stannite-type Cu2CdSnTe4
functional: r2SCAN+rVV10
κ_lat along the a axis at 300 K from the phonon Boltzmann equation in r2SCAN: 5.64 W m-1 K-1
lattice contribution to the thermal conductivity along b at 300 K (Boltzmann transport, r2SCAN meta-GGA): 5.64 W m-1 K-1
c-axis lattice thermal conductivity at 300 K from the Boltzmann transport equation with r2SCAN: 4.29 W m-1 K-1
phonon mean free path at which the normalized cumulative κ_L reaches 0.5 (BTE with r2SCAN, T = 300 K): 110.8 nm
average LTC at 300 K excluding isotope scattering, from r2SCAN Boltzmann transport calculations: 5.26 W m-1 K-1
four-phonon contribution to the total scattering rate of heat-carrying phonons at 300 K (BTE, r2SCAN): 19.0 %

perovskite calcium tin oxide
functional: hybrid DFT (HSE06)
lattice thermal conductivity (LTC) along the highest-LTC direction, HSE06-BTE, 300 K: 6.93 W m-1 K-1

calcium metaborate in Pbcn, (001)-oriented surface
functional: r2SCAN+rVV10
γ_surf: 0.58 J/m²

TiW2Re in F-43m
functional: Meep, on r2SCAN
image contrast of the mask's dense lines: 90.3 %
mask-induced best-focus difference between two pitches: 11.3 nm

CuSn4S8 in F-43m
functional: DFT (r2SCAN)
photon-energy span of the optically clear window above the lowest-lying plasmon mode: 0.60 eV
spectral bandwidth of optical hyperbolicity: 0.00 eV
chroma C*: 3
lightness L*: 57
red–green coordinate a*: -1
yellowness (b*): -3

Ta2Te3 in C2/m
functional: r2SCAN+D4
heat of formation: -0.42 eV atom⁻¹

Hf2Zr2N3 in C2/m
functional: DFT (r2SCAN)
shear modulus: 118 GPa
elastic modulus (E): 300 GPa

KGaPH in P3m1
functional: r2SCAN+rVV10
computed bandgap: 2.35 eV

Sc2TiO5 in Cmc2_1
functional: hybrid DFT (HSE06)
computed direct band gap: 5.03 eV

InSiS in R-3m
functional: r2SCAN+rVV10
computed bandgap: 1.23 eV

ScIr2B2 in Fddd
functional: DFT (r2SCAN)
shear modulus: 58 GPa
elastic modulus (E): 159 GPa

ScHf5 in P-62m, (21-31)-oriented surface
functional: DFT (r2SCAN)
γ_surf: 1.98 J/m²

LaCO in C2/m, (11-1)-oriented surface
functional: r2SCAN+rVV10
depth of the valence band maximum below the vacuum level in semilocal DFT: 5.74 eV
electron affinity at the semilocal level: 2.46 eV

zinc orthotellurate in C2/c
functional: DFT (r2SCAN)
net magnetization: 0.00 μ_B/atom

Cu5In in P-62m, (0001)-oriented surface
functional: DFT (r2SCAN)
γ_surf: 1.26 J/m²

orthorhombic InS in Pnnm
functional: r2SCAN+rVV10
atomic volume: 23.7 Å3/atom
experiment: volume 23.29 Å³/atom (diffraction)

MgAg3In3 in R-3, (10-10)-oriented surface
functional: DFT (r2SCAN)
work function: 4.18 eV

InNb3O9 in P21
functional: DFT (PBEsol)
density: 5.71 g cm⁻³
energy relative to competing phases: 53 meV/atom

ScAlB3 in Cmcm
functional: DFT (r2SCAN)
shear modulus: 186 GPa
elastic modulus (E): 421 GPa

Tl3NbSe4 in I-43m
functional: r2SCAN's bands fitted to HSE06's (with spin-orbit coupling)
bandgap of the input band structure (HSE06 with SOC): 2.26 eV

Sn3As2Te2S4 in R-3m
functional: r2SCAN+rVV10
atomic volume: 24.8 Å3/atom

Ta4SnC2 in Cmcm
functional: isotropic Eliashberg theory in r2SCAN
T_c (iso. Eliashberg, r2SCAN): 3.1 K

Ti2NbSn in Cmcm
functional: DFT (r2SCAN)
atomic volume: 18.0 Å3/atom

Sc3BO6 in Cmc2_1, (110)-oriented surface
functional: r2SCAN+rVV10
γ_surf: 1.62 J/m²

Be2SnSiP4 in I-4
functional: r2SCAN+rVV10
atomic volume: 18.1 Å3/atom

Cu2BeGeTe4 in I-42m, temperature: 300
functional: Boltzmann equation in the hybrid HSE06
remark: k-mesh untested
average lattice thermal conductivity at 300 K from the Boltzmann transport equation (HSE06): 11.53 W m-1 K-1
HSE06-BTE phonon thermal conductivity at 300 K, minimised over all directions: 9.11 W m-1 K-1
lattice thermal conductivity anisotropy ratio κ_max/κ_min at 300 K (BTE, HSE06): 1.40

gadolinium pyrosilicate in P2_1/c
functional: DFT (r2SCAN)
density: 6.14 g cm⁻³
energy relative to competing phases: 12 meV/atom
cohesive energy E_c: 6.82 eV atom⁻¹
experiment: Gd2Si2O7 (phase not stated): density 5.34 g/cm³

AlSiCN in P3m1
functional: Slack's formula on r2SCAN's elastic constants
lattice thermal conductivity estimated with the Slack equation at 300 K: 126.9 W m-1 K-1

chalcopyrite CuBSe2
functional: DFT (r2SCAN)
shear modulus: 54 GPa
elastic modulus (E): 137 GPa

SrPdPtAs2 in P21/c
functional: r2SCAN+rVV10
net magnetization: 0.00 μ_B/atom

Ag3Al5 in Cm
functional: DFT (r2SCAN)
bulk modulus: 101 GPa

TiMoAl6 in P4/mmm
functional: G0W0 from HSE06 with spin-orbit coupling
E_inv (G0W0, negative for inverted bands): -1.95 eV
G0W0 class margin: 0.04 eV